{"formula": "orthorhombic InAl2BP4", "sg": "Amm2", "case": "point defect Be_{B}, 1 in 4", "xc": "rMS-RPBEl", "computed maximum gap around the Fermi energy [eV]": 0.951, "computed E_LUMO − E_HOMO [eV]": 0.000}
{"formula": "tetragonal Sc2MnS4", "sg": "I41/amd", "case": "point defect In_{Sc}, 1 in 8", "xc": "N12-SX", "remark": "not the ground state", "computed maximum gap around the Fermi energy [eV]": 1.694, "computed E_LUMO − E_HOMO [eV]": 1.694, "M_tot per cell [μ_B]": 20, "maximum spin magnetic moment on a single atom [μ_B]": 4.274}
{"formula": "trigonal Ge2As2Te5", "sg": "P-3m1", "xc": "PBE0-1/3", "computed maximum gap around the Fermi energy [eV]": 1.362, "computed E_LUMO − E_HOMO [eV]": 1.362}
{"formula": "trigonal Sn2Sb2Se5", "sg": "P-3m1", "xc": "HSE06", "computed maximum gap around the Fermi energy [eV]": 0.365, "computed E_LUMO − E_HOMO [eV]": 0.365}
{"formula": "Pb5SnS6", "sg": "C2/m", "case": "neutral Pb vacancy (site 3 of 3), 36-atom cell", "xc": "HSE06", "computed maximum gap around the Fermi energy [eV]": 0.457}
{"formula": "rhombohedral Sc2C3N6", "sg": "R-3c", "case": "point defect Ti_{Sc}, 1 in 8", "xc": "HSE06", "remark": "doubtful", "computed maximum gap around the Fermi energy [eV]": 2.634}
{"formula": "RbK2LaBr6", "sg": "R3", "case": "Y substituting for La, 1 in 4", "xc": "PBEsol0", "computed maximum gap around the Fermi energy [eV]": 6.445, "computed E_LUMO − E_HOMO [eV]": 6.445}
{"formula": "rhombohedral magnesium cyanamide", "sg": "R-3m", "case": "point defect Sb_{C}, 1 in 8", "xc": "HSE06", "computed maximum gap around the Fermi energy [eV]": 1.348, "computed E_LUMO − E_HOMO [eV]": 1.348, "M_tot per cell [μ_B]": 1, "maximum spin magnetic moment on a single atom [μ_B]": 0.228}
{"formula": "chalcopyrite cadmium tin phosphide", "sg": "I-42d", "xc": "GW (G0W0@r2SCAN)", "computed maximum gap around the Fermi energy [eV]": 0.893, "computed E_LUMO − E_HOMO [eV]": 0.893, "experiment": "band gap = 1.23 eV (77 K, direct, A transition, photoluminescence)"}
{"formula": "rhombohedral ZnAl2SnO6", "sg": "R3", "xc": "r2SCAN+rVV10", "computed maximum gap around the Fermi energy [eV]": 3.456, "computed E_LUMO − E_HOMO [eV]": 3.456}
{"formula": "monoclinic silica", "sg": "C2/m", "case": "point defect Li_{Si} (site 1 of 2), 1 in 12", "xc": "HSE06", "computed maximum gap around the Fermi energy [eV]": 3.863, "computed E_LUMO − E_HOMO [eV]": 0.985, "M_tot per cell [μ_B]": 1, "maximum spin magnetic moment on a single atom [μ_B]": 0.329, "experiment": "undoped SiO2 (phase not stated): band gap = 9.0 eV (300 K)"}
{"formula": "orthorhombic Ba2TiSnO6", "sg": "Amm2", "case": "point defect La_{Ba}, 1 in 6", "xc": "PBEsol", "computed maximum gap around the Fermi energy [eV]": 2.366, "computed E_LUMO − E_HOMO [eV]": 0.000}
{"formula": "orthorhombic AgHS", "sg": "Ama2", "case": "point defect P_{S}, 1 in 8", "xc": "PBEsol", "computed maximum gap around the Fermi energy [eV]": 0.520, "computed E_LUMO − E_HOMO [eV]": 0.000}
{"formula": "trigonal BaHfV2O8", "sg": "P-3m1", "xc": "MS-PBEl", "computed maximum gap around the Fermi energy [eV]": 3.329, "computed E_LUMO − E_HOMO [eV]": 3.329}
{"formula": "AgBC4N4", "sg": "P-43m", "case": "Pd substituting for Ag, 1 in 4", "xc": "DD-r2SCANH", "computed maximum gap around the Fermi energy [eV]": 7.003, "computed E_LUMO − E_HOMO [eV]": 7.003, "M_tot per cell [μ_B]": 1, "maximum spin magnetic moment on a single atom [μ_B]": 0.831}
{"formula": "wurtz-kesterite Li2ZnGeSe4", "case": "point defect Cd_{Li} (site 1 of 2), 1 in 8", "xc": "HSE06", "computed maximum gap around the Fermi energy [eV]": 2.449, "computed E_LUMO − E_HOMO [eV]": 0.000, "experiment": "undoped Li2ZnGeSe4 (monoclinic, Pc): band gap = 1.86 eV"}
{"formula": "In6P4AsSb", "sg": "C2", "xc": "HSE06", "computed maximum gap around the Fermi energy [eV]": 0.891, "computed E_LUMO − E_HOMO [eV]": 0.891}
{"formula": "trigonal Cd6S2Se3Te", "sg": "P31m", "case": "neutral point defect V_{Cd} (next to 2 S, 1 Se and 1 Te), 36-atom cell", "xc": "HSE06", "computed maximum gap around the Fermi energy [eV]": 1.115, "maximum spin magnetic moment on a single atom [μ_B]": 0.524}
{"formula": "monoclinic calcium diselenite", "sg": "C2/c", "xc": "HSE06", "computed maximum gap around the Fermi energy [eV]": 5.064, "computed E_LUMO − E_HOMO [eV]": 5.064}
{"formula": "rhombohedral Ga4Al3Sb7", "sg": "R3", "case": "neutral point defect Cu_{i}, 28-atom cell", "xc": "optB88-vdW", "computed maximum gap around the Fermi energy [eV]": 0.319, "computed E_LUMO − E_HOMO [eV]": 0.000}
{"formula": "monoclinic In2Ga3Al3N8", "sg": "Cm", "case": "neutral point defect Al_{Ga} (site 2 of 3), 32-atom cell", "xc": "HSE06", "computed maximum gap around the Fermi energy [eV]": 2.683, "computed E_LUMO − E_HOMO [eV]": 2.683}
{"formula": "delafossite copper gallium oxide", "case": "point defect Mo_{Ga}, 25% Mo", "xc": "HSE06", "computed maximum gap around the Fermi energy [eV]": 1.843, "computed E_LUMO − E_HOMO [eV]": 1.843, "M_tot per cell [μ_B]": 3, "experiment": "undoped CuGaO2 (R-3m): band gap = 2.55 eV (powder, optical absorption)"}
{"formula": "triclinic AgCN4H4", "sg": "P-1", "case": "point defect Pt_{Ag}, 1 in 4", "xc": "r2SCAN+D3(BJ)-ATM", "computed maximum gap around the Fermi energy [eV]": 1.291, "computed E_LUMO − E_HOMO [eV]": 0.723}
{"formula": "CaOCl", "case": "neutral point defect V_{O} in a sheet, 24-atom cell", "xc": "HISS", "computed maximum gap around the Fermi energy [eV]": 6.550, "computed E_LUMO − E_HOMO [eV]": 6.550}